When Ag2SiSe3 (Cc) is calculated with B1WC, the calculated E_g (direct) is 2.128 eV. When CoMn2Ge (P4/mmm) is calculated with PBEsol+SOC, the total magnetic moment per atom is 1.29 μB per atom. In experiments on CoMn2Ge (F-43m), the saturation moment per atom is 0.7475 μB (polycrystal, 5 K, SQUID). We ran GGA-PBEsol on Mn2CaSb2 (P-3m1) (+2% (0001) biaxial strain) (remark: not the ground state) and found that its volume is 23.3 Å³ per atom. When Al2Ni4TiSc (P-6m2) is calculated with HSE, the volume is 13.7 Å³ per atom.